Ta4VC2N3 (P3m1) / r2SCAN / D(E) averaged from about 0.2 eV below to about 0.2 eV above EF: 0.469 states/eV per atom
cinnabar mercuric telluride, +2% biaxial strain in the (11-20) plane / PET-OMAD-S (machine-learned potential) / mean atomic volume: 30.5 A^3/atom [observed: unstrained HgTe (F-43m): volume = 33.50 Å³/atom (diffraction)]
MgZn2S3 (#71) / r2SCAN+SOC (remark: doubtful: it includes the strain energy of another functional's geometry) / formation energy per atom: -1.01 eV per atom
merenskyite (palladium ditelluride) / vdW-DF2 (remark: without LO-TO splitting) / highest optical phonon frequency at Γ: 156 1/cm
TiGeSi2O8 (Immm), +1.6% biaxial strain in the (001) plane / r2SCAN / E_strain: 11.02 meV/atom / average in-plane stress (tensile positive): 12.09 GPa
TiMoHfC3 (P3m1) / r2SCAN / mean atomic volume: 13.7 A^3/atom
Ga5P3Sb2 (#44) / r2SCAN / lowest zone-center optical phonon frequency (negative if imaginary): 54.27 1/cm / directionally averaged lattice thermal conductivity κL at room temperature: 20.08 W m⁻¹ K⁻¹ / mean κ_lat of the monoisotopic crystal at room temperature: 20.66 W m⁻¹ K⁻¹
TiPdNiSn (#216) / LDA / formation energy per atom: -0.53 eV per atom